cubic intermetallic Ca2AgIn (space group Fm-3m, cubic) was studied in r2SCAN meta-GGA, where its heat of formation equals -0.4 eV per atom.
Within PET-MAD-S 1.6 (machine-learned potential), monoclinic thallium tin lead sulfide Tl2SnPbS3 (space group Cm, monoclinic) is found to have a cell volume per atom of 28 Å³/atom.
Within GGA-PBEsol, orthorhombic indium gallium arsenide In2Ga3As5 (space group Imm2, orthorhombic) is found to have a cell volume per atom of 25 Å³/atom.
SnCu (space group R-3m) was studied in DFT-LDA, where its average DOS within approximately ±0.2 eV of the Fermi level equals 0.352 states/eV per atom, its average electron speed at the Fermi level equals 12.84 10⁵ m/s and its energy per atom referenced to the P63/mmc structure equals 208.2 meV/atom.
Within GGA-PBEsol, tetragonal intermetallic Ir2CoNi (space group I-4m2, tetragonal) is found to have a Debye characteristic temperature from elastic data of 459.1 K.
Within GGA-PBEsol, orthorhombic Au2 Ca4 P4 Pd1 Pt1 (space group Imm2, orthorhombic) is found to have a bulk modulus of 86 GPa.
Within r2SCAN meta-GGA, rhombohedral Cl1 Cu1 O2 Sr2 (space group R-3m, rhombohedral) is found to have a density ρ of 3.964 g cm⁻³, a mean nearest-neighbour (NN) spacing of 2.230 angstrom, an a-axis length of 4.018 angstrom, a cell parameter along the c axis of 27.53 angstrom and an average of the 6 shortest interatomic distances from the Cl site of 3.146 angstrom.
quartz-type GeO2 was studied in PBEsol+D3, where its theoretical energy gap equals 3.5 eV. As measured, it has a band gap of 6.6 eV (hexagonal, quartz type).
tetragonal potassium tantalum nitride KTaN2 (space group I-42d, tetragonal) was studied in GW (G₀W₀@r²SCAN), where its theoretical lowest direct band-gap energy E_dir equals 3.701 eV. Measurements on KTaN2 (Pbca) find a band gap of 2.5 eV (powder, diffuse reflectance).
Within DFT-LDA, L12 Mn3Ge (space group Pm-3m) (remark: without LO-TO splitting) is found to have a highest-frequency Γ mode without LO–TO splitting of 309 cm^-1.
Cs4Ca4SbPAs2 (space group I4mm) was studied in r2SCAN meta-GGA (remark: doubtful), where its hole effective mass (harmonic mean over directions) equals 1.495 m0.
cubic intermetallic VSn (space group P213, cubic) was studied in DFT-LDA, where its cell volume per atom equals 17 Å³/atom.
wurtz-stannite Ag2ZnSiS4 was studied in r²SCAN+D4, where its m_e* equals 0.23 m0.
tetragonal intermetallic HfScZnGa (space group I-4m2, tetragonal) (using the HfTiZnGa cell parameters) was studied in MS-B86bl, where its theoretical energy gap equals 0.0 eV.
hexagonal cesium sodium phosphide Cs2NaP (space group P63/mmc, hexagonal) was studied in GGA-PBEsol, where its bulk modulus equals 9 GPa.
Within r2SCAN meta-GGA, rhombohedral intermetallic Sr2PtAl (space group R3m, rhombohedral) (+2% uniaxial deformation along [11-20]) (remark: without LO-TO splitting) is found to have a highest-frequency Γ mode without LO–TO splitting of 296 cm^-1.